{"formula": "Sr3CoNbN4", "sg": "P-42m", "xc": "r2SCAN meta-GGA", "remark": "the magnetic order is undecided", "magnetization M [Bohr magnetons per atom]": 0.2}
{"formula": "tetragonal NiRb2Se3", "sg": "I4/mmm", "xc": "r2SCAN meta-GGA", "V/N [Å3/atom]": 34}
{"formula": "monoclinic In2SiS5", "sg": "C2", "case": "treated as non-magnetic", "xc": "r2SCAN+rVV10", "crystallographic density D_x [g/cc]": 3.71, "cohesive energy (E_coh) [eV/atom]": 3.89}
{"formula": "Cr3Co7Ga6", "sg": "P4/mmm", "xc": "r2SCAN meta-GGA", "remark": "the magnetic order is undecided", "magnetization M [Bohr magnetons per atom]": 0.2}
{"formula": "rhombohedral SrZrB2O6", "sg": "R-3c", "xc": "QSGW with the vertex", "vertex-corrected QSGW band gap [eV]": 8.79, "smallest direct gap in vertex-corrected quasiparticle self-consistent GW [eV]": 8.79}
{"formula": "tetragonal InCo6N3", "sg": "P-4m2", "xc": "r2SCAN meta-GGA", "V/N [Å3/atom]": 11}
{"formula": "orthorhombic GaMnSi", "sg": "Pnma", "xc": "r2SCAN meta-GGA", "V/N [Å3/atom]": 12}
{"formula": "VSi2", "sg": "I4/mmm", "xc": "r2SCAN meta-GGA", "V/N [Å3/atom]": 13, "observed": "VSi2 (P6422): volume 12.82 Å³/atom (diffraction)"}
{"formula": "Li3GeS2", "sg": "P-3m1", "case": "(10-13) surface", "xc": "r2SCAN meta-GGA", "surface energy σ [J m⁻²]": 0.6}
{"formula": "rhombohedral HfMn2F12", "sg": "R-3", "xc": "r2SCAN+U", "incompressibility [GPa]": 9}
{"formula": "orthorhombic-I HfO2", "xc": "r2SCAN, quasi-harmonic to first order", "r2SCAN-calculated average linear thermal expansivity at T = 300 K [ppm/°C]": 5.7, "mean linear CTE (300–1000 K, r2SCAN) [ppm/°C]": 6.9, "average Grüneisen parameter at 300 K (r2SCAN)": 1.44, "r2SCAN thermal pressure coefficient at 300 K [MPa/K]": 4.07, "observed": "HfO2 (phase not stated): linear thermal expansion coefficient 5.85 10⁻⁶/K"}
{"formula": "monoclinic Bi15Mn7Ca38N15", "sg": "C2/m", "xc": "r2SCAN+rVV10", "maximum local magnetic moment [μB]": 3.79, "saturation magnetization [T]": 0.00, "energy advantage of parallel spin alignment over the best alternative arrangement [meV per magnetic atom]": -103}